Formula	Space group	System	measured	Method	Result
Sc6WO12	R-3, #148	shear strain of +5.4% between the [1-100] and [0001] directions	-	AM05	theoretical smallest valence-to-conduction band gap at the same k-point 3.290 eV
H2As2ZrO6	P-3m1, #164	-	-	HSE06+D3	theoretical smallest valence-to-conduction band gap at the same k-point 6.126 eV
Sn3PtS6Se2	P3m1	+2.4% uniaxial strain along [11-20]	-	HSE06+D3(BJ)	theoretical smallest valence-to-conduction band gap at the same k-point 1.967 eV
InGa5N6	P3m1, #156	-	-	B3LYP	theoretical smallest valence-to-conduction band gap at the same k-point 2.398 eV
YScAl2N4	C2/m, #12	biaxially strained by +4.5% in the (001) plane	-	LDA	theoretical smallest valence-to-conduction band gap at the same k-point 1.316 eV
Al2TeSe4	I4/m	+2% biaxial strain in the (001) plane	-	DD-r2SCANH	theoretical smallest valence-to-conduction band gap at the same k-point 2.762 eV
Sr2Ca2Mg2AsP3	Cm, #8	shear strain of +2.25% between the [001] and [010] directions	-	PBEsol	theoretical smallest valence-to-conduction band gap at the same k-point 1.209 eV
CsTaO3	Pm-3m, #221	-	-	HSE06	theoretical smallest valence-to-conduction band gap at the same k-point 3.117 eV
ordered InTe0.5S0.5	Pmn21, #31	+2.4% axial strain in the [001] direction	-	HSE06	theoretical smallest valence-to-conduction band gap at the same k-point 1.693 eV
SiP	C2/m, #12	+1.5% axial strain in the [010] direction	unstrained SiP (Cmc21): band gap 1.71 eV	HSE06+D3(BJ)	theoretical smallest valence-to-conduction band gap at the same k-point 1.111 eV; energy relative to the unstrained structure 2.248 meV/atom; longitudinal stress in uniaxial tension (+) or compression (−) 2.471 GPa
MgCdZnO3	P3m1, #156	ε_biax = -1.5% in the (0001) plane, all other strains zero	-	HSE06	theoretical smallest valence-to-conduction band gap at the same k-point 1.874 eV
Ag2ZnGeTe2Se2	P1	-	-	r2SCAN	theoretical smallest valence-to-conduction band gap at the same k-point 0.544 eV